Q: What does DFT (PBEsol) give for WRu2Co (Pmm2) (on the lattice of NbRu2Co)?
A: The electronic density of states near the Fermi level (within about 0.2 eV) is 0.853 states/eV per atom.

Q: What does optPBE-vdW give for Zr2WAl intermetallic (P4/mmm)?
A: The electronic density of states near the Fermi level (within about 0.2 eV) is 0.596 states/eV per atom, the Fermi-surface average of vF is 4.213 10⁵ m/s, the Voigt–Reuss–Hill shear modulus is 54.35 GPa, the E_Hill is 142.7 GPa, the elastic stiffness constant C11 is 197.3 GPa and the elastic stiffness constant C12 is 104.0 GPa.

Q: What does rSCAN give for face-centered cubic W?
A: The calculated band gap is 0.0 eV.
Measurements on W (Im-3m) find a band gap of 0 eV (a metal, no gap).

Task: estimate the DFT (PBEsol) result for the rubidium cobalt oxide RbCo3O6 (C2/m) (+2% biaxial strain in the (010) plane).
Answer: a 4.934 Å, unit-cell edge length b 8.309 Å, cell length c 6.889 Å, volumetric mass density 4.335 g cm⁻³, mean nearest-neighbour (NN) spacing 1.971 Å and minimum first-shell coordination distance d_min of O 1.868 Å

Task: estimate the DFT (r2SCAN) result for the titanium niobium vanadium silicide Ti2NbVSi4 (Pmmm) (-4.5% biaxial strain in the (010) plane, other dimensions held).
Answer: mean nearest-neighbour (NN) spacing 2.427 Å, minimum first-shell coordination distance d_min of Si 2.401 Å and first-shell Si bond distance (max.) 2.866 Å

Task: estimate the DFT (LDA) result for GaAlAsSb (P3m1) (remark: without LO-TO splitting).
Answer: maximum zone-center phonon frequency (no LO-TO splitting) 361 cm-1

Task: estimate the TASK result for SSe5SnZr2 (P3m1).
Answer: calculated band gap 1.1 eV

Q: What does GAM give for Ba2MnO8P2 (C2/m) (-1.6% biaxial strain in the (001) plane)?
A: The maximum local spin moment is 4.532 Bohr magnetons.

Task: estimate the DFT (r2SCAN) result for the scandium zirconium tantalum nitride Sc2ZrTaN4 (P2/m).
Answer: mean atomic volume 11 Å3/atom

Task: estimate the PET-OMAD-S (machine-learned potential) result for MgPd6Al intermetallic (P4/mmm) (remark: without LO-TO splitting).
Answer: maximum zone-center phonon frequency (no LO-TO splitting) 255 cm-1

Task: estimate the DFT (PBEsol) result for Mn3FeCo2 intermetallic (P4/mmm).
Answer: ΔHf 0.0 eV/atom

Task: estimate the DFT (PBEsol) result for the rhenium platinum oxide RePt3O6 (Cmmm) (on the lattice of MnPt3O6).
Answer: electronic density of states near the Fermi level (within about 0.2 eV) 0.526 states/eV per atom

Q: What does TM give for Ca2SrCuO4 (Cmmm)?
A: The electronic density of states near the Fermi level (within about 0.2 eV) is 0.090 states/eV per atom.

Q: What does DFT (r2SCAN) give for Ba4Cu2Au (P-1) (C2/m order)?
A: The mean atomic volume is 39 Å3/atom.

Q: What does DFT (r2SCAN) give for Mo4Au intermetallic (Fmmm)?
A: The mean atomic volume is 16 Å3/atom.

Task: estimate the DFT (PBEsol) result for GeHfO3 (Pm-3m) (at 6 GPa).
Answer: mean atomic volume 13 Å3/atom

Task: estimate the DFT (PBEsol) result for Ta8Re intermetallic (I4/mmm).
Answer: electronic density of states near the Fermi level (within about 0.2 eV) 1.035 states/eV per atom

Task: estimate the r2SCAN+D3(BJ) result for C2N2Se2Zn (P2_1/c).
Answer: ⟨dNN⟩ (Zn site, 4-fold coordination) 2.284 Å

Task: estimate the DFT (LDA) result for the sodium molybdenum oxide Na3MoO4 (I-42m).
Answer: net magnetization 0.1 Bohr magnetons per atom

Q: What does Stillinger-Weber (force field) give for ordered Hg0.25Zn0.75S0.75Te0.25 (R3m) (-0.8% biaxial strain in the (0001) plane)?
A: The mean atomic volume is 23 Å3/atom.

Q: What does DFT (r2SCAN) give for TiTaFeCo (F-43m) (-1% biaxial strain in the (001) plane)?
A: The mean in-plane normal stress in the tension-positive convention is -3.313 GPa.

Q: What does GW (G0W0 from PBE) give for ZrPtS4 (P2/m) (+2% biaxial strain in the (100) plane)?
A: The calculated band gap is 1.4 eV.

Task: estimate the SevenNet-l3i5 (machine-learned potential) result for the chromium nickel nitride Cr3NiN (P-4m2) (remark: doubtful).
Answer: bulk modulus B 375 GPa

Q: What does DFT (r2SCAN) give for Cd3S2Se4Zn3 (P3m1)?
A: The Voigt–Reuss–Hill shear modulus is 21.03 GPa, the E_Hill is 56.56 GPa, the elastic stiffness constant C11 is 88.39 GPa, the elastic stiffness constant C12 is 46.92 GPa and the elastic stiffness constant C13 is 40.46 GPa.